HfTiC2 (C2/m, monoclinic), ε_biax = +3.6% in the (100) plane | PBEsol | density of states within about 0.2 eV of the Fermi level 0.155 states/eV per atom | energy relative to the unstrained cell 44.02 meV/atom | mean in-plane stress, positive in tension 16.84 GPa
delafossite PdCoO2 (R-3m, rhombohedral) | LAK (remark: doubtful) | density of states within about 0.2 eV of the Fermi level 0.117 states/eV per atom
Fe3Pd4Pt (I4/mmm, tetragonal) | RPBE | density of states within about 0.2 eV of the Fermi level 0.672 states/eV per atom | spin polarisation near the Fermi level -61.08 % | largest spin moment on one atom 3.130 μB
Ni2AuSn (Fm-3m, cubic) | PBEsol | density of states within about 0.2 eV of the Fermi level 0.563 states/eV per atom | mean Fermi velocity 6.297 10⁵ m/s
Ta2VN3 (P-6, hexagonal) | LDA (remark: doubtful) | density of states within about 0.2 eV of the Fermi level 0.192 states/eV per atom
CrNiAs2Se6 (C2, monoclinic), under 8 GPa pressure | rev-vdW-DF2 | density of states within about 0.2 eV of the Fermi level 0.304 states/eV per atom | spin polarisation near the Fermi level -4.66 % | largest spin moment on one atom 2.200 μB
Mo3Zr2N5 (R-3m, rhombohedral) | revPBE | density of states within about 0.2 eV of the Fermi level 0.488 states/eV per atom
SiC (Cm, monoclinic), -0.8% axial strain in the [010] direction | LDA | density of states within about 0.2 eV of the Fermi level 0.222 states/eV per atom
rock-salt MnO | r2SCAN (remark: not the ground state) | density of states within about 0.2 eV of the Fermi level 0.071 states/eV per atom | spin polarisation near the Fermi level 43.80 % | largest spin moment on one atom 4.447 μB [measured: ordered moment 4.7 μB (rock-salt, for Mn)]
PtNiGeSi (Pm), -2.4% biaxial strain in the (001) plane | AM05 | density of states within about 0.2 eV of the Fermi level 0.381 states/eV per atom
Pt (Fm-3m), at 16 GPa | r2SCAN | density of states within about 0.2 eV of the Fermi level 1.632 states/eV per atom | mean Fermi velocity 4.596 10⁵ m/s | melting point 2369 K [measured: Pt (Fm-3m) at ambient pressure: melting point 2043 K (Pirani technique)]
HfTiN2 (P-6m2, hexagonal) | MS2 | density of states within about 0.2 eV of the Fermi level 0.269 states/eV per atom
MoRe (R-3m, rhombohedral) | PW91 | density of states within about 0.2 eV of the Fermi level 0.924 states/eV per atom | mean Fermi velocity 6.333 10⁵ m/s
fluorite-type CoSi2 | r²SCAN+rVV10 | density of states within about 0.2 eV of the Fermi level 0.318 states/eV per atom | mean Fermi velocity 7.987 10⁵ m/s
GaBNP (P3m1), at 6 GPa | vdW-DF-C09 | density of states within about 0.2 eV of the Fermi level 0.158 states/eV per atom | mean Fermi velocity 12.16 10⁵ m/s
CdZnO2 (P4/mmm, tetragonal), constrained to the MgZnO2 lattice | PBE+U+D3(BJ) (remark: doubtful) | density of states within about 0.2 eV of the Fermi level 0.025 states/eV per atom